Calculations on BP (P-6m2, #187) (uniaxial strain ε = -1% along [1-100]) with HISS yield a calculated lowest direct band-gap energy E_dir of 1.457 eV. In experiments on BP (F-43m), the smallest direct gap is 4.25 eV (film, photo- and electroreflectance).

Calculations on CsSrH2F (P4/mmm, #123) with DFT-PBEsol yield an average volume per atom of 21.8 Å³ per atom.

Calculations on KIBr2 (P6_3/mmc, #194) with WC yield a calculated energy band gap of 1.81 eV.

With PET-OMAD-S+D3(BJ) (machine-learned potential), we obtain for ZrSiC2 (P63mc) a heat of formation of 0.01 eV/atom.

Calculations on ordered TiGa0.5Al1.5 (Cmmm, #65) with DFT-r2SCAN yield an electron-phonon resistivity at 300 K of 15.8 μΩ-cm.

With DFT-PBEsol, we obtain for InVO4 (I41/a) (remark: without LO-TO splitting) a highest-frequency Γ mode without LO–TO splitting of 814 cm^-1. As measured, InVO4 (Cmcm) has a highest zone-centre phonon of 918 cm⁻¹ (Raman).

With HSE12+SOC, we obtain for Ag2CdPbS2Se2 (Fmm2, #42) (+3.6% shear deformation between [100] and [010]) (remark: doubtful) a calculated energy band gap of 0.52 eV.

Calculations on Ga4NP2Sb (P3m1, #156) (uniaxial strain ε = +1% along [1-100]) with DFT-r2SCAN yield an average lateral strain of -0.332 %.

Calculations on Cd3SnSeTe3 (P4/mmm, #123) with DFT-r2SCAN yield a heat of formation of -0.41 eV/atom.

With DFT-PBEsol, we obtain for Y2In2S (yttrium indium sulfide) (R-3m, #166) (remark: without LO-TO splitting) a highest-frequency Γ mode without LO–TO splitting of 328 cm^-1.

With Hartree-Fock, we obtain for ordered Cd0.5Zn0.5Al2O4 (R3m, #160) a C44 of 69.51 GPa, a maximum phonon frequency at Γ (simulation cell) of 914.5 cm^-1, an isotropic Poisson ratio (VRH) of 0.327, a longitudinal sound velocity vl (polycrystalline) of 8.106 km/s, a transverse elastic wave velocity in the polycrystal of 4.113 km/s and a Debye temperature from elastic constants of 636.8 K.

With rSCAN, we obtain for intermetallic WRh3 (P6_3/mmc, #194) (remark: doubtful: it includes the strain energy of another functional's geometry) a heat of formation of -0.27 eV/atom.

Calculations on HfGe5N8 (F-43m) with DFT-r2SCAN yield a mean clamped-ion dielectric constant of 6.907, a zero-frequency electronic refractive index (directional average) of 2.628 and a double refraction (ne − no) of 0.000.

Calculations on CdP2 (cadmium phosphide) (I4_122, #98) with DFT (LDA) yield an average volume per atom of 21.1 Å³ per atom. As measured, CdP2 (Pna21) has a volume of 23.07 Å³/atom (diffraction).

With MACE-MPA-0 (machine-learned potential), we obtain for Ga2Al2As3Sb (Cmm2) a G_VRH of 29.12 GPa, a Young's modulus E in the Hill approximation of 75.47 GPa, an isotropic Poisson ratio (VRH) of 0.296, an empirical Vickers hardness estimate of 4.397 GPa, a longitudinal sound velocity vl (polycrystalline) of 4.732 km/s and a transverse elastic wave velocity in the polycrystal of 2.547 km/s.

Calculations on Ti3VSi4 (Pmmm) with DFT-PBEsol yield a lowest optical phonon frequency at Γ (imaginary shown as negative) of 87.06 cm^-1.